With GGA-PBEsol, we obtain for the (010) surface of Li2O (Pnma) (4.6 Å film) a theoretical Eg^dir of 2.493 eV.
Calculations on the CdCu₂SiS₂Se₂ (110) surface (#42) (8.3 Å thin film) with HISS yield a theoretical Eg^dir of 1.546 eV.
Calculations on the (11-20) surface of HgZn3S3Se (R3m) (9.8 Å film) with HSE yield a theoretical Eg^dir of 2.466 eV.
With vdW-DF3-opt1, we obtain for SrPSe₃ (#14) a theoretical Eg^dir of 2.124 eV.
Calculations on WBaN₃ (#12) with HSE yield a theoretical Eg^dir of 2.197 eV.
Calculations on a (001) film of RbNaMgO2 (about 9 Å thick (on the ordered crystal's own axes)) with r²SCAN yield a theoretical Eg^dir of 2.164 eV.
With HISS+SOC, we obtain for the CsBr₃ (010) surface (#62) (6.5 Å thin film) a theoretical Eg^dir of 3.834 eV.
Calculations on the AgSr₂O₂Br (112̄0) surface (#166) (8.0 Å thin film) with r2SCAN+D3(BJ) yield a theoretical Eg^dir of 2.609 eV.
Calculations on the In₅N₄P (112̄0) surface (#160) (7.2 Å thin film) with HSE yield a theoretical Eg^dir of 0.958 eV.
Calculations on the Cu₂SiSe₃ (100) surface (#44) (11.7 Å thin film) with GGA-PBEsol yield a theoretical Eg^dir of 0.314 eV.
Calculations on the Zn₃Mg₂S₄Se (010) surface (#44) (7.8 Å thin film) with HSE yield a theoretical Eg^dir of 3.438 eV.
Calculations on HfPbO₃ (#148) with vdW-DF2 yield a theoretical Eg^dir of 3.621 eV. In experiments on HfPbO3 (perovskite, Pbam), the band gap is 3.4 eV (optical measurement).